LDA gives cryolite-type potassium hexafluoroyttrate in P2₁/c a volume per atom of 17.0 Å^3/atom.
AM05 gives marcasite-type FeSe2 in Pnnm a volume per atom of 15.8 Å^3/atom. Experiment gives it a volume of 16.48 Å³/atom (50 K, diffraction).
GGA-PBEsol gives orthorhombic molybdenum(III) bromide (MoBr₃) in Pmmn a volume per atom of 29.8 Å^3/atom. Experimentally, it has a volume of 28.53 Å³/atom (diffraction).
revTPSS gives pyrochlore yttrium dititanate a volume per atom of 11.8 Å^3/atom. In the lab, it shows a volume of 11.70 Å³/atom (293 K, diffraction).
optB86b-vdW predicts that orthorhombic Cs₂CuNbSe₄ in Fddd has a volume per atom of 32.8 Å^3/atom. Measurements on Cs2CuNbSe4 (Fddd) find a volume of 33.39 Å³/atom (293 K, diffraction).
vdW-DF2 predicts that chalcopyrite ZnSnAs2 in I-42d has a volume per atom of 28.8 Å^3/atom. Experimentally, it has a volume of 25.04 Å³/atom (diffraction).
LDA predicts that infinite-layer LaNiO₂ has a volume per atom of 12.3 Å^3/atom.
B3LYP gives columbite calcium metaniobate a volume per atom of 13.0 Å^3/atom. As measured, it has a volume of 12.41 Å³/atom (diffraction).
optB88-vdW gives chalcopyrite zinc silicon diphosphide a volume per atom of 19.3 Å^3/atom.
HSEsol predicts that foordite tin niobate has a volume per atom of 12.6 Å^3/atom. When it is measured, the volume is 12.87 Å³/atom (diffraction).
revPBE+D3 gives rhombohedral tetraboron carbide in R3̄m a volume per atom of 7.2 Å^3/atom.
LDA gives CaC2-type lutetium dicarbide a volume per atom of 11.9 Å^3/atom.
AM05 gives Rb(H2SeO3)(HSeO3) in P212121 a volume per atom of 14.8 Å^3/atom. Measurements on Rb(H2SeO3)(HSeO3) (P212121) find a volume of 13.84 Å³/atom (diffraction).
MS2 gives LuCd4O(BO3)3 in Cm a volume per atom of 11.7 Å^3/atom. As measured, it has a volume of 11.77 Å³/atom (293 K, diffraction).
AM05 predicts that monoclinic As₂K₃S₈Sm in C2/c has a volume per atom of 28.9 Å^3/atom. As measured, it has a volume of 27.49 Å³/atom (220 K, diffraction).
GGA-PBEsol gives orthorhombic CZSiS (Cu₂ZnSiS₄) in Pmn2₁ a volume per atom of 17.6 Å^3/atom. As measured, Cu2ZnSiS4 (Pmn21) has a volume of 18.26 Å³/atom (296 K, diffraction).
PBE+D3 predicts that orthorhombic Bi₂Ga₄O₉ in Pbam has a volume per atom of 13.3 Å^3/atom. As measured, it has a volume of 12.65 Å³/atom (293 K, diffraction).
PBEsol, at 300 K with vibrations, on the crystal relaxed again in that predicts that hcp elemental ruthenium in P6₃/mmc has a volume per atom of 13.4 Å^3/atom. In experiments on it, the volume is 13.57 Å³/atom (diffraction).
GGA-PBE predicts that La4FeSb2Se10 in Pbcm has a volume per atom of 25.6 Å^3/atom. As measured, La4FeSb2Se10 (Pbcm) has a volume of 25.19 Å³/atom (293 K, diffraction).
vdW-DF-cx predicts that TiBe12 in I4/mmm has a volume per atom of 8.6 Å^3/atom.
GGA-PBE predicts that Heusler MnNi₂Sn has a volume per atom of 13.9 Å^3/atom. In the lab, it shows a volume of 13.85 Å³/atom (diffraction).
vdW-DF2 predicts that hexagonal AlCe₃ has a volume per atom of 29.7 Å^3/atom. In experiments on AlCe3 (P63/mmc), the volume is 29.27 Å³/atom (diffraction).
B3LYP gives iridarsenite (iridium diarsenide) a volume per atom of 18.3 Å^3/atom. Measurements on it find a volume of 17.34 Å³/atom (diffraction).
r²SCAN0 predicts that rock-salt lanthanum mononitride in Fm3̄m has a volume per atom of 18.5 Å^3/atom. Experiment gives it a volume of 18.50 Å³/atom (diffraction).